Calculated properties

| formula | symmetry | system | method | remark | cell volume per atom [Å^3/atom] | lab value |
|---|---|---|---|---|---|---|
| Ge3Si7 | R3m, rhombohedral | biaxial ε∥ = -0.75%, (0001) plane | DFT-PBEsol | - | 20.5 | - |
| α-As2Te3 | C2/m | -4.5% uniaxial strain along [001] | DFT (LDA) | - | 26.1 | unstrained As2Te3 (C2/m): volume = 28.45 Å³/atom (diffraction) |
| SnGeSi6 | Pm, monoclinic | - | optPBE-vdW | - | 22.7 | - |
| Ba2FeAg | R3m | - | DFT-PBEsol | - | 36.3 | - |
| RuLaGe3 | I4mm, tetragonal | - | DFT (LDA) | - | 19.0 | - |
| KBiO2 | C2/c | +2% biaxial strain in the (010) plane | DFT (LDA) | doubtful: it relaxed to a cell whose proportions differ from the given one's by over 8% | 17.6 | unstrained KBiO2 (C2/c): volume = 18.92 Å³/atom (diffraction) |
| ZrFe3Co2 | Imm2 | - | MACE-MPA-0 (machine-learned potential) | - | 13.3 | - |
| GeSiC | Imm2, orthorhombic | - | vdW-DF3-opt2 | - | 14.4 | - |
| CuGaSe2 (copper gallium selenide) | P6_3/mmc, hexagonal | - | SevenNet-l3i5 (machine-learned potential) | - | 23.5 | CuGaSe2 (I-42d): volume = 21.76 Å³/atom (293 K, diffraction) |
| γ-nitrogen | - | - | rVV10 | doubtful: two programs disagree under rVV10 | 19.7 | - |
| SnAg7 | Fm-3m, cubic | - | rVV10 | - | 18.9 | - |
| CoFe2Ge | P4/mmm, tetragonal | - | r2SCAN+rVV10 | - | 12.1 | - |
| SnHfO3 | R3m | - | r2SCAN+rVV10 | - | 14.2 | - |
| kesterite SnZnAgCuS4 | - | - | DFT-HSE06 | - | 21.6 | - |
| Ba2AlTaO6 (barium aluminum tantalate) | Fm-3m, cubic | - | OFR2 | - | 12.5 | - |
| In5AsSb4 | Cm, monoclinic | - | DFT-PBEsol | - | 33.3 | - |
| spinel ZnGa2O4 | Fd-3m | - | vdW-DF-C09 | - | 10.5 | - |
| Ti4CN3 | Cmmm | - | PET-OMAD-S (machine-learned potential) | - | 9.4 | - |
| Co2NbTaSi2 | P-4m2, tetragonal | biaxial ε∥ = +1.5%, (001) plane | r2SCAN+rVV10 | - | 14.9 | - |
| Co2FeVTa2 | C2/m, monoclinic | - | r2SCAN+rVV10 | - | 12.8 | - |
| N2Se3O | Cc, monoclinic | - | r2SCAN+D3(BJ) | doubtful: two programs disagree under rVV10 | 19.7 | - |
| CdMgTe2 | Cm, monoclinic | - | PET-MAD-S 1.6 (machine-learned potential) | - | 34.4 | - |
| GeTe2 (germanium ditelluride) | P2_1/c, monoclinic | - | vdW-DF3-opt1 | - | 30.7 | - |
| α-krypton difluoride | - | - | r2SCAN+D3(BJ) | - | 18.3 | - |
| Ga2InP2Sb | Cm, monoclinic | - | DFT-HSE06 | - | 24.9 | - |
| Cd4AuZr | P6/mmm, hexagonal | - | DFT-r2SCAN | - | 20.4 | - |
| BaPtCuGe2 | I-4m2 | - | DFT-PBEsol | - | 20.6 | - |
| InLi2BS4 | I-4, tetragonal | - | PET-OMAD-S (machine-learned potential) | - | 18.5 | - |
| Cu5Rh | R32, rhombohedral | - | DFT-PBEsol | - | 11.8 | - |
| NaSrScF6 | P312 | - | optB88-vdW | - | 15.7 | - |
| Si3C | P31m | - | GFN1-xTB (tight binding) | - | 16.0 | - |
| La2AsSe | P4/mmm, tetragonal | - | HISS | - | 28.8 | - |